- A15 Cr3Si: DFT (PBE) lattice parameter a 4.519 Å, crystallographic density D_x 6.626 g/cc, mean nearest-neighbour distance 2.326 Å, minimum first-shell distance around Si 2.526 Å, longest Si bond length in the first coordination shell 2.526 Å; vs expt.: a = 4.55 Å (Cr3Si type (A15)), density = 6.53 g/cm³ (A15)
- monoclinic WO3 in P21/c, (001) biaxial strain, ε_∥ = +2%, ε_⊥ = 0: DFT (PBEsol) mean nearest-neighbour distance 1.811 Å, minimum first-shell distance around O 1.800 Å, longest O bond length in the first coordination shell 2.100 Å
- fcc Ni: DFT (PBE) V/N 10.9 Å3/atom; vs expt.: volume = 10.94 Å³/atom (diffraction)
- α-Zr in P63/mmc, -3.6% biaxial strain in the (0001) plane: DFT-LDA V/N 20.9 Å3/atom; vs expt.: unstrained Zr (P63/mmc): volume = 23.28 Å³/atom (diffraction)
- tetragonal TiAl2PbO6 in I-42m: DFT (PBEsol) formation enthalpy -2.41 eV atom⁻¹
- cubic ZrO2: DFT (PBE) formation enthalpy -3.32 eV atom⁻¹; vs expt.: ZrO2 (baddeleyite, P21/c): formation enthalpy = -258.2 kcal/mol, or -3.732 eV/atom
- α-Ga2O3 in R-3c: DFT (PBE) (remark: without LO-TO splitting) highest optical phonon frequency at Γ 643 cm^-1; vs expt.: Ga2O3 (corundum, R-3c): highest zone-centre phonon = 686.7 cm⁻¹ (film, Raman scattering)
- α-quartz GeO2 in P3221, +0.75% equibiaxial strain in (11-20): DFT (PBE) V/N 14.5 Å3/atom; vs expt.: unstrained GeO2 (P3121): volume = 13.54 Å³/atom (298 K, diffraction)
- 8H-ZnS: DFT (PBEsol) V/N 19.2 Å3/atom; vs expt.: volume = 19.71 Å³/atom (8-layer polytype, diffraction)
- trigonal Mo2Hf4CN5 in P-3m1: PET-OMAD-S (machine-learned potential) minimum optical phonon frequency ω_min at the Γ point (imaginary modes negative) 52.96 cm^-1
- costibite CoSbS in Pmn21, (100) biaxial strain, ε_∥ = -3%, ε_⊥ = 0: DFT (PBEsol) mean nearest-neighbour distance 2.254 Å, minimum first-shell distance around Sb 2.397 Å, longest Sb bond length in the first coordination shell 2.497 Å
- Ba2ErVO6 in Fm-3m: PBE+U V/N 14.3 Å3/atom
- NiAs-type SnCu in P63/mmc, at 9 GPa: DFT (PBE) N(E) within ~0.2 eV of E_F 0.316 states/eV per atom, average v_F 11.63 10⁵ m/s
- orthorhombic CoMnB2 in Pmn21, [100] axis strained uniaxially by +1%: DFT (r2SCAN) calculated bandgap 0.00 eV
- tetragonal ordered NaAgSe0.5Te0.5 in P4mm: PET-MAD-S 1.6 (machine-learned potential) single-crystal elastic constant C44 13.81 GPa, Poisson's ratio ν_H in the Hill approximation 0.316, longitudinal sound velocity v_l (polycrystalline) 3.153 km/s, shear sound speed (polycrystalline) 1.637 km/s, Debye temperature from elastic constants 189.7 K
- klockmannite CuSe, -0.8% equibiaxial strain in (0001): DFT (PBEsol) lattice parameter a 3.929 Å, cell length c 17.24 Å, crystallographic density D_x 6.161 g/cc, mean nearest-neighbour distance 2.334 Å, minimum first-shell distance around Cu 2.268 Å, longest Cu bond length in the first coordination shell 2.433 Å; vs expt.: unstrained CuSe (klockmannite (covellite type), P63/mmc): a = 3.939, c = 17.25 Å; unstrained CuSe (klockmannite, P63/mmc): density = 6.122 g/cm³ (298 K, X-ray density)
- orthorhombic Ga6Fe2Nb3 in Pmmn: DFT (PBE) formation enthalpy -0.25 eV atom⁻¹
- infinite-layer FeSrO2, ferromagnetic: optB88-vdW formation enthalpy -2.34 eV atom⁻¹
- Pb2ZrSnO6 in P4/mmm, at 8 GPa: TPSS m_h* (harmonic average over directions) 0.470 m_e
- monoclinic Mn3LaSr2O9 in C2/m: DFT (r2SCAN) magnetic moment 0.67 μ_B/atom
- rhombohedral SrBaNBr in R3m: DFT (PBE) formation enthalpy -1.33 eV atom⁻¹
- monoclinic InAuCl4 in C2/m, under an applied pressure of 0.5 GPa: LDA (VWN) electron band mass 0.39 m_e
- trigonal MoSeTe in P-3m1, +1% equibiaxial strain in (0001): HSE06@PBE calculated lowest direct bandgap 1.721 eV
- cubic PtSi in Pm-3m: DFT (PBEsol) V/N 14.1 Å3/atom; vs expt.: PtSi (Pnma): volume = 14.79 Å³/atom (diffraction)